Calculated properties

α-WCl₆ by vdW-DF2 → cell volume per atom 27.6 Å^3/atom; vs experimental value: volume = 25.50 Å³/atom (diffraction)
GdB₆ (No. 221) by r2SCANh (remark: in its own antiferromagnetic order) → net spin moment 0.00 μB/atom
CdP₄ (No. 14) by B3LYP → formation energy per atom -0.12 eV per atom
AgPd(IO₃)₃ (No. 2), structure relaxed at the r²SCAN level by DD-r2SCANH with spin-orbit coupling → calculated bandgap 3.96 eV
hauerite (MnS2) (Pa-3) by BEEF-vdW → calculated bandgap 0.76 eV; vs experimental value: band gap = 2.0 eV (approximate value quoted from Zhou et al.)
cubic perovskite CsCaCl₃ (No. 221) by DFT-LDA → cell length a 5.247 Å; vs experimental value: a = 5.396 Å (perovskite)
YInO₃ (No. 185) by BLYP → formation energy per atom -2.66 eV per atom
CrCl3 (C2/m) by r2SCANh → net spin moment 0.75 μB/atom; vs experimental value: CrCl3 (rhombohedral low-temperature phase, R-3): saturation moment per atom = 0.75 μB (in a saturating field, 2 K, magnetization)
phenacite (Be₂SiO₄) by rVV10 → cell length a 12.588 Å, lattice parameter c 8.337 Å; vs experimental value: a = 12.472, c = 8.253 Å
CsCl-type TlCl by PBE+D3 (remark: D3 may have made this false) → high-frequency dielectric constant 4.98; vs experimental value: electronic permittivity = 4.76 (293 K)
Na2In2GeS6 (Cc), on the r2SCAN+rVV10 structure by an optimally tuned hybrid with spin-orbit coupling → calculated bandgap 4.22 eV; vs experimental value: band gap = 3.17 eV (powder, 298 K, UV-vis diffuse reflectance)
SiI4 (Pa-3) by vdW-DF2 → formation energy per atom -0.31 eV per atom; vs experimental value: formation enthalpy = -189.5 kJ/mol (298 K)
B1 AgCl by r2SCANh → orientation-averaged shear modulus G 8.88 GPa, Young's modulus (isotropic average) 25.1 GPa, effective isotropic Poisson ratio 0.416, elastic constant C11 69.3 GPa, elastic constant C12 39.7 GPa, elastic constant C13 39.7 GPa; vs experimental value: shear modulus = 7.94 GPa (rock salt, 295 K, Hill average of single-crystal elastic constants, ultrasonic pulse), Young's modulus = 20 GPa, Poisson's ratio = 0.414 (isotropic average of measured elastic constants), C11 = 60.1 GPa (NaCl type, single crystal, 298 K), C12 = 36.1 GPa (single crystal)
gamma′-Ni3Al (Pm-3m) by GGA-PBE → cell length a 3.567 Å; vs experimental value: a = 3.56 Å (L12, no ternary addition)
Ba₂V₂Te₂O₁₁ (No. 11) by optB86b-vdW → cell volume per atom 16.1 Å^3/atom; vs experimental value: volume = 16.18 Å³/atom (293 K, diffraction)
AgBiP₂S₆ (No. 2) by r2SCAN0 → cell length a 6.438 Å, length of lattice vector b 7.367 Å, lattice parameter c 9.796 Å, interaxial angle alpha 94.06 °, β 90.11 °, γ 95.97 °; vs experimental value: a = 6.383, b = 7.144, c = 9.537 Å (single crystal, 298 K, single-crystal X-ray diffraction, on the paper's own axes)
Li₂In₂GeSe₆ (No. 9) by HSE → cell length a 12.875 Å, length of lattice vector b 7.556 Å, lattice parameter c 12.794 Å, β 109.71 °; vs experimental value: a = 12.723, b = 7.453, c = 12.67 Å (single crystal, 296 K, single-crystal diffraction, on the paper's own axes)
YAg₂ (No. 139) by r2SCAN+rVV10 → energy required to separate the solid into free neutral atoms 3.87 eV per atom
L12 TaRh₃ by SCAN → cell volume per atom 14.2 Å^3/atom; vs experimental value: volume = 14.38 Å³/atom (diffraction)
C15 NdPt₂ by PBE+D3 → cell length a 7.719 Å; vs experimental value: a = 7.694 Å (C15 Cu2Mg type)
Ag2PdO2 (Immm), on the r2SCAN structure by r2SCAN with independent particles and HSE06's gap, where absorption reaches 1 per μm (remark: by direct transitions alone, 1.30 eV above the indirect gap) → calculated optical band gap energy 2.42 eV
Ba3Bi2TeO9 (P-3c1) by PBE+D3 → cell length a 6.225 Å, lattice parameter c 14.816 Å; vs experimental value: a = 6.183, c = 14.864 Å (diffraction)
cubic SrTiO3 (Pm-3m) by MS2 (remark: the highest polar mode's) → zone-center TO phonon frequency 538 1/cm
Ba₅In₄Te₄S₇ (No. 44), r2SCAN+rVV10 optimized structure by PBEsol with ACBN0's U's → calculated bandgap 1.40 eV; vs experimental value: band gap = 2.13 eV (optical absorption edge)
beta-PbF₂ by DFT-LDA → NAC-corrected ω_max at Γ 333 1/cm, zone-center LO phonon frequency 333 1/cm; vs experimental value: zone-centre LO phonon = 337 cm⁻¹ (β)
LiNbO3-type LiTaO₃, structure relaxed at the r²SCAN level by G₀W₀@r2SCAN, plus r2SCAN's shift by spin-orbit coupling → calculated minimum vertical gap between the valence and conduction bands 5.80 eV; vs experimental value: smallest direct gap = 4.9 eV (298 K)
Be3Mn4Si3O12S (P-43n) by optB88-vdW → bulk modulus K 116 GPa; vs experimental value: bulk modulus = 111 GPa (helvite, single crystal, single-crystal compression)
C14 HfAl₂ (No. 194) by BLYP → formation energy per atom -0.40 eV per atom
GaNb₄S₈ (No. 216) by PBE+D3 → cell length a 9.923 Å; vs experimental value: a = 9.987 Å (50 K, diffraction)
GdFeO₃ (No. 62) by RPBE → static dielectric constant 63.4
rock-salt RbBr (Fm-3m) by BLYP → orientation-averaged shear modulus G 6.00 GPa, Young's modulus (isotropic average) 15.1 GPa, effective isotropic Poisson ratio 0.258, elastic constant C11 22.9 GPa, elastic constant C12 4.1 GPa, elastic constant C13 4.1 GPa; vs experimental value: shear modulus = 6.5 GPa (polycrystal, 298 K), Young's modulus = 16.71 GPa (NaCl structure, polycrystal, 298 K, Voigt-Reuss-Hill average of single-crystal constants, from single-crystal elastic constants), Poisson's ratio = 0.297 (rock salt, single crystal, 300 K, Hill average of measured single-crystal constants, ultrasonic pulse), C11 = 31.52 GPa (cubic, single crystal, 300 K), C12 = 5 GPa (cubic, single crystal, 300 K)
alpha-CuInSe₂ by HSE06+D3 → elastic constant C33 85.9 GPa, elastic constant C44 33.8 GPa, elastic constant C66 33.2 GPa